Experiment gives LiNbO2 (P63/mmc) a volume of 9.66 Å³/atom (diffraction). At the DFT-LDA level, LiNbO2 (space group P63/mmc) shows a mean atomic volume of 9.1 A^3/atom.

When AuIn2 (Fm-3m) is measured, the band gap is 0 eV (a metal, no gap). At the rSCAN level, AuIn$_2$ (space group #160) shows a calculated energy band gap of 0.00 eV.

At the revPBE level, Fe$_2$Ni$_5$ (space group #12) (under biaxial strain of +4.5% in the (001) plane) shows a N(E) within ~0.2 eV of E$_F$ of 1.087 states/eV per atom, a spin polarization near the Fermi level of -69.12 % and a highest spin moment of any atom of 2.783 μ_B.

At the GGA-PBE level, FePtNi6 (space group P4/mmm) (+0.75% uniaxial strain along [001]) shows an average transverse strain of -0.268 %.